Simulation summary

When Pt3Th3As4 (I-43d, No. 220) is calculated with DFT (PBE), the net spin moment is 0.00 μB per atom.
We ran hybrid DFT (HSE06) on Li3NbO4 (Pnma) and found that its net spin moment is 0.00 μB per atom.
When alpha-Bi2Pd is calculated with DFT (PBE), the volume is 26.2 A^3/atom. In the lab, it shows a volume of 24.95 Å³/atom (diffraction).
We ran DFT (PBE) on ErPdGe (Pnma) and found that its volume is 19.3 A^3/atom.